formula	symmetry	case	functional	remark	average volume per atom [Å3/atom]	experimental value
BeZnS2	R3m	+1% biaxial strain in the (0001) plane	AM05	-	17.1	-
Al3CoTi2	P4mm	at 2.5 GPa	PET-MAD-S 1.6 (machine-learned potential)	doubtful: it relaxed to a cell whose proportions differ from the given one's by over 8%	14.3	-
InGaPSb	C2/m	-	LDA	-	21.0	-
Ta2GeSn	P-6m2	-	r2SCAN	-	27.0	-
Zn3Hg3STe5	P3m1	-	PET-OMat-S+D3(BJ) (machine-learned potential)	-	30.1	-
BScN2	P-4m2	-	PET-OMAD-S (machine-learned potential)	-	9.6	-
GaIn3P4	R3m	-	GFN1-xTB (tight binding)	-	25.3	-
Cu4Ag2Ni	I4mm	-4.5% biaxial strain in the (001) plane	PBEsol	-	12.5	-
B2 CdLu	-	-	r2SCAN	-	24.3	-
chromium disulfide	Fd-3m	+3% biaxial strain in the (001) plane	PET-OMat-S (machine-learned potential)	-	18.3	-
Ta3MoSi4	Pm	-	PBE	-	15.2	-
MnCdTe2	Cm	+3% uniaxial strain along [100]	PBE	-	34.2	-
NiCoFe	P2/m	-	EAM (force field)	-	11.2	-
Pb2SeTe	P4/mmm	-	r2SCAN	-	32.3	-
Zn3PSb	Pmm2	-	PBEsol	-	20.6	-
Ga2YN3	P3m1	-	MACE-MPA-0+D3(BJ) (machine-learned potential)	-	13.6	-
PtFeSr	Imma	-1.2% uniaxial strain along [100]	PET-OMat-S (machine-learned potential)	-	19.5	-
potassium germanium iodide	R3m	-	PBEsol	-	39.5	-
CoWSi	Pnma	-	PET-OMat-S (machine-learned potential)	-	12.6	-
NbTi5N6	P-3m1	-	LDA	-	9.3	-
Al2NP	P3m1	-	r2SCAN+D3(BJ)	-	14.8	-
yellow-phase cesium lead iodide	-	-	SevenNet-0 (machine-learned potential)	-	49.4	volume = 44.51 Å³/atom (295 K, diffraction)
SnCdPAs	R3m	-0.8% uniaxial strain along [0001]	PET-OMat-S (machine-learned potential)	-	28.2	-
indium oxybromide	Pmmn	-	PBE+D2	-	21.3	-